Simulation summary

1. GeIn2Te4 (space group R-3m), on the lattice of GeBi2Te4: TASK calculated E_gap 0.00 eV
2. PdInSn (space group F-43m): DFT-LDA density of states N(E) averaged over approximately E_F ± 0.2 eV 0.349 states/eV per atom, Fermi velocity averaged over the Fermi surface 10.67 10⁵ m/s
3. KAgZn3O4 (space group Cm): r²SCAN+rVV10 calculated E_gap 0.75 eV
4. W3Te5Se (space group Cm): r²SCAN (remark: doubtful) electron effective mass 0.63 m₀
5. CaCdV2O7 (space group C2): PET-OMAD-S (machine-learned potential) B_0 82 GPa
6. ordered Cs0.25K0.75H (space group I4/mmm), at 1.5 GPa: HSE calculated direct gap E_g,dir 3.420 eV
7. NaB2NbO6 (space group R-3): N12 static dielectric constant κ 14.0
8. TiAu2 (space group I4/mmm), +0.8% uniaxial strain along [100]: GGA-PBEsol (remark: without LO-TO splitting) highest optical phonon frequency at Γ 228 1/cm
9. Ag2CaSnCl6 (space group R3): PBE0 B_0 30 GPa
10. Cs2Na3LiF6 (space group C2): r²SCAN cell parameter a 5.948 Å, b-axis length 11.08 Å, lattice parameter c 5.950 Å, ρ 3.876 g/cm³, nearest-neighbor distance averaged over all atoms 2.244 Å, ∠(a, c) of the conventional cell 95.21 degrees
11. Nb2N (space group P6_3/mmc): r²SCAN ρλ along the c-axis 25.25 10⁻¹⁶ Ω m²
12. h-BN, at 4 GPa: r²SCAN+rVV10 mean atomic volume 8.1 Å^3/atom [lab value: BN (P63/mmc) at ambient pressure: volume = 9.04 Å³/atom (diffraction)]
13. NaLiBeS2 (space group Ima2): r²SCAN ⟨ε_∞⟩ 3.967, n_avg (long-wavelength limit, mean over directions) 1.992
14. AgHg2GaS4 (space group I-42m): HSE calculated direct gap E_g,dir 1.191 eV
15. Mg3Nb2O8 (space group R-3m): r²SCAN mean atomic volume 12.0 Å^3/atom
16. NaBiSeTe (space group R3m): PET-MAD-S 1.6+D3(BJ) (machine-learned potential) Hill shear modulus 20.56 GPa, VRH Young's modulus 51.36 GPa, C11 68.46 GPa, C12 20.32 GPa, C13 21.64 GPa, C33 47.22 GPa
17. ordered Mg0.5Zn0.5S (space group P-4m2): GGA-PBEsol energy relative to the R3m phase -3.67 meV atom⁻¹
18. PdSi (space group P4/nmm): DFT-LDA density of states N(E) averaged over approximately E_F ± 0.2 eV 0.234 states/eV per atom, Fermi velocity averaged over the Fermi surface 7.117 10⁵ m/s
19. VCr2 (space group I4/mmm): revTPSS mean atomic volume 11.7 Å^3/atom
20. Mg2Sb2O7 (space group C2/m): GGA-PBEsol mean atomic volume 13.7 Å^3/atom
21. fergusonite LuNbO4, -1% biaxial strain in the (001) plane: r²SCAN lowest zone-centre optic mode frequency (negative when imaginary) 116.4 1/cm
22. Rb2MnI5Br (space group I4mm): PET-OMat-S (machine-learned potential) mean atomic volume 40.9 Å^3/atom
23. Rb2TlTaSe4 (space group I-42m): HSE calculated direct gap E_g,dir 3.109 eV
24. ScNbO4 (space group P2/c), on the lattice of AlNbO4: HISS+SOC calculated direct gap E_g,dir 5.806 eV [lab value: unstrained ScNbO4 (monoclinic wolframite-type, P2/c): band gap = 4.8 eV (powder, UV-vis diffuse reflectance)]